1. Fr2YbAgCl6 (Fm-3m): r²SCAN+rVV10 nearest-neighbour bond length d(Yb–Cl) 2.60 angstrom, nearest-neighbour bond length d(Ag–Cl) 2.69 angstrom, nearest-neighbour bond length d(Fr–Cl) 3.74 angstrom
2. NpBr6Cl (C2/m, no. 12): r²SCAN+rVV10 ΔHf -0.99 eV atom⁻¹
3. hafnium aluminum germanide (Hf2Al3Ge3) (P-4m2, no. 115): DFT (r2SCAN) imaginary part of the dielectric constant due to interband transitions at 0.5 eV 78, imaginary part of the dielectric constant due to interband transitions at 0.75 eV 57, imaginary part of the dielectric constant due to interband transitions at 1 eV 45, imaginary part of the dielectric constant due to interband transitions at 1.25 eV 37, imaginary part of the dielectric constant due to interband transitions at 1.5 eV 30, imaginary part of the dielectric constant due to interband transitions at 2 eV 26
4. La3Ge2Si4 (C2/m, no. 12): DFT (r2SCAN) plasma energy 4.82 eV, vF,rms 6.15 ×10⁵ m/s, ρ0 × λ 14.1 ×10⁻¹⁶ Ω m², smallest principal plasma frequency 3.42 eV, maximum Drude plasma frequency 5.77 eV, ρλ along the most favorable axis 10.7 ×10⁻¹⁶ Ω m²
5. intermetallic SrCaPtZn (Amm2, no. 38): DFT (r2SCAN) real permittivity ε′ at 633 nm -2.8, imaginary part of the relative permittivity at 633 nm 13
6. intermetallic CrNiRuGa (F-43m, no. 216): DFT (r2SCAN) DOS at the Fermi level 0.46 per eV per atom
7. Ba2YCoO5 (P21): r²SCAN+U O 2p orbital occupancy per atom 5.2, VBM-referenced center of mass of the occupied O 2p partial DOS -1.49 eV
8. C34H42Si4 (P-1): hybrid DFT (HSE06) calculated E_gap 1.75 eV
9. cesium nickel chloride (P63/mmc, no. 194): r²SCAN+U+rVV10 bulk elastic modulus 23 GPa; vs observed: bulk modulus = 22 GPa (295 K, from ultrasonic elastic constants)
10. AuGeS (Pca21, no. 29): DFT (r2SCAN) S 3p orbital occupancy per atom 4.6, centre of gravity of the occupied S 3p states with respect to the Fermi energy -3.76 eV
11. barium calcium rhenium nitride (Ba2CaRe2N6) (C2/m, no. 12): DFT (r2SCAN) electron effective mass m* 1.10 m0
12. lanthanum manganese nitride (LaMnN2) (Pmmn, no. 59): DFT (r2SCAN) VB1–VB2 splitting in the spin channel of the VBM 0.00 eV